First-principles data

According to DFT-LDA, the (11-20) surface plane of Ba-Sr-Ga-Al compound BaSrGa3Al in P3m1 (4.4 Å slab) has a calculated band gap of 0.00 eV. According to DFT-LDA, a (110)-oriented GeCo surface in Pm-3m (10.4 Å slab) has a calculated band gap of 0.00 eV. In experiments on bulk GeCo (P213), the band gap is 0 eV (metallic, no gap). According to PBE0, cesium tin lead iodide (Cs4SnPb3I12) in Pm has a calculated band gap of 3.59 eV. According to DFT (PBEsol), a (010)-oriented HfSiO4 surface in Cmmm (9.8 Å slab) has a calculated band gap of 0.99 eV. Measurements on bulk HfSiO4 (amorphous) find a band gap of 6.0 eV. According to HSE03, a (001)-oriented PbCl2-type ThS2 surface (8.6 Å slab) has a calculated band gap of 3.67 eV. At the DFT (PBEsol) level, a (10-10)-oriented beta-Pd2As surface (17.3 Å slab) shows a calculated band gap of 0.00 eV. Measurements on bulk Pd2As (Fe2P type (C22), P-62m) find a band gap of 0 eV (a metal, no gap). At the HSE06@PBE level, a (10-10)-oriented w-AlN surface (13.5 Å slab) shows a calculated band gap of 4.01 eV. Measurements on bulk AlN (P63mc) find a band gap of 6.0 eV (direct). At the optB88-vdW level, the (010) surface plane of titanium palladium silicide (TiPdSi2) in Pmc21 (4.8 Å slab) shows a calculated band gap of 0.20 eV. According to HSE06 hybrid DFT, GeSiN2O in Cm has a calculated band gap of 5.02 eV. At the r2SCAN meta-GGA level, a (11-20)-oriented MgBaC2O6 surface in R-3m (10.2 Å slab) shows a calculated band gap of 4.42 eV. According to HSE06@PBE, the (11-20) surface plane of aluminum gallium arsenide (AlGa2As3) in P3m1 (4.0 Å slab) has a calculated band gap of 2.40 eV. At the HSE06 hybrid DFT level, ZrTi3O8 in I-42m shows a calculated band gap of 4.00 eV.